Compound, Space group, Case, Functional, Remark, Result, experiment
YCo4Ga, F-43m, -3% uniaxial strain along [001], PBEsol, -, "density of states within about 0.2 eV of the Fermi level 1.338 states/eV per atom; spin polarisation near the Fermi level -57.53 %; largest spin moment on one atom 1.117 μB; energy relative to the unstrained cell 2.431 meV/atom; uniaxial stress, positive in tension -2.053 GPa", "unstrained YCo4Ga (alloy, P6/mmm): ordered moment 1 μB (for Co, 293 K, neutron powder diffraction)"
Hf2MoPd, Fm-3m, -, PET-OMat-S (machine-learned potential), -, longitudinal speed of sound in a polycrystal 4.337 km/s; transverse speed of sound in a polycrystal 2.211 km/s; elastic Debye temperature 281.2 K, -
V2PdAuS4, P-3m1, -, TM, -, calculated band gap 0.00 eV, -
gallium vanadate, I-4, -, PBEsol, -, shear modulus (Hill average) 8.47 GPa; Young's modulus (Hill average) 19.23 GPa; elastic constant C11 31.27 GPa; elastic constant C12 -15.83 GPa; elastic constant C13 5.66 GPa, -
TiTa3Si2, Fmm2, -, HSE06, -, volume 15.8 Å³ per atom, -
1T-vanadium diselenide, -, under biaxial strain of +0.8% in the (0001) plane, r²SCAN+D3(BJ), without LO-TO splitting, top optical phonon 309 cm⁻¹, -
Cu3S2, R32, -, r2SCAN, doubtful, resistivity at 300 K 168.8 μΩ cm, -
CaZnSn, P63/mmc, constrained to the BaZnSn lattice, r2SCAN, -, "resistivity times mean free path, ρλ (along c) 91.38 10⁻¹⁶ Ω m²", -
Si2CGe, P3m1, -, HSE06, -, calculated band gap 0.00 eV, -
Au3Sn6BiSb2, C2/m, -, PET-OMat-S (machine-learned potential), -, bulk modulus 57 GPa, -
NaGaGeSe2S2, C2, -, PET-OMAD-S (machine-learned potential), -, energy of formation -0.64 eV per atom, -
MgYZn2Pb, I-4m2, -, r2SCAN, -, calculated band gap 0.00 eV, -
ZrPt2Se3Te3, P3m1, -, BEEF-vdW, -, density of states within about 0.2 eV of the Fermi level 0.231 states/eV per atom, -
NaAl2S3I, Cm, -2.25% biaxial strain in the (001) plane, HSE06, -, calculated smallest direct gap 3.542 eV, -
Ba3MgO, Pm-3m, +2% biaxial strain in the (001) plane, SOGGA, -, volume 33.4 Å³ per atom, -
Sn6SiO8, F-43m, +3.38% shear deformation between [110] and [001], r2SCAN, -, calculated smallest direct gap 2.217 eV, -
HfPb2, P4/nmm, -, SevenNet-l3i5 (machine-learned potential), doubtful: the cell is unstable against strain in DFT, elastic constant C11 68.56 GPa; elastic constant C12 68.44 GPa; elastic constant C13 35.47 GPa; elastic constant C33 90.44 GPa; elastic constant C44 -18.00 GPa, -
ScInAl2N4, P-4m2, -, PBEsol on HSE06 bands + spin-orbit coupling, -, "hole mobility at 300 K (in the basal plane) 37.27 cm²/(V s); hole mobility at 300 K (along c) 21.47 cm²/(V s); hole mobility at 300 K (in the strained plane, on average) 37.27 cm²/(V s); hole mobility at 300 K (normal to the strained plane) 21.47 cm²/(V s)", -
Ir5Ru3, P4/mmm, -, HSE06, -, calculated band gap 0.00 eV, -
CS14, R-3m, at 3 GPa, r²SCAN+D4, -, calculated band gap 2.56 eV, -
HgZn3S3Te, P3m1, -, PET-OMAD-S+D3(BJ) (machine-learned potential), -, lowest optical phonon at the zone centre (negative if imaginary) 14.60 cm⁻¹, -
GaNbO4, P2/c, -, r2SCAN, -, energy of formation -2.61 eV per atom, -
LuScCu2O2Se2, P4mm, -, HSE06, without LO-TO splitting, top optical phonon 556 cm⁻¹, -
Ru2ZnAl3, Cmmm, -, PBEsol, -, volume 13.5 Å³ per atom, -
BaSnN2, I-42d, -, HSE06, -, density 6.403 g/cm³; mean distance to the nearest neighbour 2.239 Å; lattice constant a 6.087 Å; lattice constant c 7.953 Å; mean distance from the Ba site to its 4 nearest neighbours 2.739 Å, -
Nb4Rh4Bi3Sb, P-43m, -, PET-OMat-S (machine-learned potential), -, energy of formation -0.10 eV per atom, -
BeCd3SeTe3, Pmm2, -, PBEsol, -, bulk modulus 48 GPa, -
In4AlP4Sb, Imm2, -, HSE06, -, calculated band gap 0.96 eV, -
LaGaIn2O6, R-3, -, LDA, -, volume 13.9 Å³ per atom, -
Cd6Se5Te, P3m1, -, HSE06, -, calculated smallest direct gap 0.901 eV, -
hydrogen iodide, Cmc21, at 1 GPa, rVV10, -, volume 24.8 Å³ per atom, HI (C2/c) at ambient pressure: volume 28.91 Å³/atom (diffraction)
V7Rh, Im-3m, -, r2SCAN, -, lattice constant a 5.952 Å; density 7.238 g/cm³; mean distance to the nearest neighbour 2.577 Å, -